* Fe7Co intermetallic (No. 229): DFT (PBEsol) D(E) averaged from about 0.2 eV below to about 0.2 eV above E_F 0.842 states/eV per atom, electron spin polarization in an energy window around E_F 26.96 %, largest atomic spin magnetic moment 2.330 Bohr magnetons
* NaCuHfSe3 (Pnma), +3.6% uniaxial strain along [001], other dimensions held: optB88-vdW calculated minimum direct band gap 0.479 eV [measured: unstrained NaCuHfSe3 (P21/m): band gap 1.3 eV (powder, diffuse reflectance)]
* In5Al3N4P4 (P3m1), +3% biaxial strain in the (0001) plane: PET-OMAD-S+D3(BJ) (machine-learned potential) volume 18.5 A^3/atom
* HgZnSeTe (R3m): Stillinger-Weber (force field) (remark: without LO-TO splitting) top zone-centre optical mode 291 cm⁻¹
* Ta2Nb2Mo2C3 (tantalum niobium molybdenum carbide) (No. 12), -3% (001) biaxial strain: DFT (PBEsol) maximum first-shell bond length around molybdenum 2.154 angstrom, strain component in the direction normal to (001) 1.849 %
* Nb3CrC2 (niobium chromium carbide) (No. 8): PET-OMat-S (machine-learned potential) lowest zone-center optical phonon frequency (negative if imaginary) 153.1 cm⁻¹
* W4Ta (R-3m): rev-vdW-DF2 D(E) averaged from about 0.2 eV below to about 0.2 eV above E_F 0.395 states/eV per atom
* Ga2NP (No. 160): DFT (LDA) volume 15.3 A^3/atom
* ordered Hg0.5Zn0.5S0.5Te0.5 (No. 160), 2 GPa: DFT (PBE) (remark: without LO-TO splitting) top zone-centre optical mode 291 cm⁻¹
* SnZrMoSe6 (tin zirconium molybdenum selenide) (No. 156): hybrid DFT (HSE06) calculated E_gap 0.00 eV
* TiNb2TaC4 (titanium niobium tantalum carbide) (No. 10), uniaxially strained by +2.4% along [010]: PET-MAD-S 1.6 (machine-learned potential) strain-induced change in total energy 6.617 meV/atom, axial stress under uniaxial loading (tensile positive) 8.318 GPa
* TbMn4Co5Ge4 (terbium manganese cobalt germanide) (No. 140): DFT (PBE) volume 13.5 A^3/atom
* AlCu intermetallic (No. 2): DFT (PBE) a-axis lattice constant 4.122 angstrom, cell parameter along the b axis 6.396 angstrom, unit-cell edge length c 6.400 angstrom, ρ 5.294 g/cm^3, mean NN distance 2.474 angstrom, minimum nearest-neighbour distance for Cu 2.414 angstrom [measured: AlCu (η, C2/m): density 5.31 g/cm³]
* MnWCoNi (Fmmm): vdW-DF-cx D(E_F) 1.335 states/eV per atom
* CsAsF6 (No. 148): DFT (r2SCAN) volume 17.0 A^3/atom
* Si3Ge5 (Pmm2): DFT (r2SCAN) volume 21.7 A^3/atom
* Bi2O2Se (No. 139): GW (G0W0@PBE) calculated minimum direct band gap 2.071 eV
* NbMoRuCo intermetallic (No. 47), -0.5% (100) biaxial strain: DFT (PBE) D(E) averaged from about 0.2 eV below to about 0.2 eV above E_F 1.078 states/eV per atom, ⟨v_F⟩ 4.502 10⁵ m/s
* MgCd2S2Se (No. 156): DFT (PBEsol) E_f -0.84 eV atom⁻¹
* PtNi3Si4 (platinum nickel silicide) (No. 36), uniaxially strained by +1.6% along [010]: GFN1-xTB (tight binding) (remark: doubtful: it relaxed to a cell whose proportions differ from the given one's by over 8%) strain-induced change in total energy 0.838 meV/atom, axial stress under uniaxial loading (tensile positive) 0.896 GPa
* ordered Ta0.5Nb2.5Mo3Al2 (No. 5): SevenNet-l3i5 (machine-learned potential) volume 16.5 A^3/atom
* RuPtNi2Al8 intermetallic (No. 5), [010], [100] shear strain component = +2.25%: PET-OMAD-S (machine-learned potential) strain-induced change in total energy 1.249 meV/atom, shearing stress 1.183 GPa
* SrAlS2F (P4/mmm): DFT (PBEsol) bulk modulus B 87 GPa
* TiPtSi4 (titanium platinum silicide) (No. 22), 20 GPa: DFT (PBE) volume 12.9 A^3/atom
* ordered Hf0.75Zr0.25O2 (No. 65), 5 GPa: DFT (PBEsol) (remark: doubtful) m_h* (harmonic average over directions) 0.702 m₀
* beta-brass (CuZn): MACE-MPA-0 (machine-learned potential) E_f -0.09 eV atom⁻¹ [measured: formation enthalpy -23.9 kJ/mol]
* MnZnSe2 (P-3m1): DFT (r2SCAN) net magnetic moment μ 1.25 μB/atom
* YHfCoNi (Pmc21): PW91 (remark: doubtful: it includes the strain energy of another functional's geometry) E_f -0.34 eV atom⁻¹
* Ba2EuInP3 (barium europium indium phosphide) (No. 62): PBE+U largest atomic spin magnetic moment 6.730 Bohr magnetons
* ordered Hf0.5Zr0.5O2 (No. 123): DFT (PBE) a-axis lattice constant 3.605 angstrom, unit-cell edge length c 5.099 angstrom, ρ 8.361 g/cm^3, mean NN distance 2.207 angstrom, minimum nearest-neighbour distance for Zr 2.209 angstrom
* GaAl2Sb3 (gallium aluminum antimonide) (No. 156): SevenNet-0 (machine-learned potential) second-order elastic constant C44 15.85 GPa, Poisson's ratio (Voigt–Reuss–Hill average) 0.337, H_V (empirical estimate) 2.577 GPa, aggregate compressional wave velocity V_P 3.939 km/s, transverse elastic wave velocity in the polycrystal 1.952 km/s, θ_D^el 209.4 K
* ordered Sn0.5Si1.5GeC (No. 8), +0.5% (010) biaxial strain: PET-OMAD-S (machine-learned potential) volume 15.9 A^3/atom